DFT results

Within BLYP, FeCoHfSi2 (space group I-4m2) (remark: doubtful: it includes the strain energy of another functional's geometry) is found to have a formation enthalpy of -0.44 eV atom⁻¹.

Within HSE, Ga3InP3Sb (space group #6) is found to have a formation enthalpy of -0.32 eV atom⁻¹.

Within GGA-PBEsol, AlCu2Pt3Ti4 (space group #38) is found to have a formation enthalpy of -0.62 eV atom⁻¹.

Within GGA-PBEsol, La3Ir (space group Pnma) is found to have a formation enthalpy of -0.43 eV atom⁻¹.

Experiment gives SrZrO3 (orthorhombic perovskite, Pnma) a formation enthalpy of -1768 kJ/mol (powder, 298.15 K, emf third-law analysis combined with binary oxide data). Within SevenNet-l3i5 (machine-learned potential), SrZrO3 (strontium zirconium oxide) (space group #15) is found to have a formation enthalpy of -3.15 eV atom⁻¹.

Within PET-OMAD-S (machine-learned potential), AlGa2InN2P2 (space group #6) is found to have a formation enthalpy of -0.31 eV atom⁻¹.

Within GGA-PBEsol, ZrNbRuC (space group P-6m2) is found to have a formation enthalpy of -0.44 eV atom⁻¹.

La8GeSe4S3 (space group R-3m) was studied in PBEsol+D3(BJ) (remark: doubtful: it includes the strain energy of another functional's geometry), where its formation enthalpy equals -2.00 eV atom⁻¹.

Within rVV10, a nanosheet of I2La2Pb (space group #166) (1 monolayer) is found to have a formation enthalpy of -1.28 eV atom⁻¹.

A nanosheet of ScTe3 (space group #63) (1 monolayer) was studied in r2SCAN+D3(BJ), where its formation enthalpy equals -0.77 eV atom⁻¹.

Within r²SCAN, NaTiAlTaO6 (space group R3) (remark: doubtful: it includes the strain energy of another functional's geometry) is found to have a formation enthalpy of -2.88 eV atom⁻¹.

Within SCAN, Ta2Nb2Cr3 (space group P3m1) (remark: doubtful: it includes the strain energy of another functional's geometry) is found to have a formation enthalpy of 0.03 eV atom⁻¹.

As4GeSiZn2 (space group #82) was studied in GGA-PBEsol, where its formation enthalpy equals -0.15 eV atom⁻¹.

Within HSE, IrNi4 (space group #87) (remark: doubtful: it includes the strain energy of another functional's geometry) is found to have a formation enthalpy of -0.01 eV atom⁻¹.

LaMg2Pd (space group #63) was studied in r²SCAN, where its formation enthalpy equals -0.54 eV atom⁻¹.

TiTa (space group Cmmm) was studied in HSE (remark: doubtful: it includes the strain energy of another functional's geometry), where its formation enthalpy equals 0.12 eV atom⁻¹.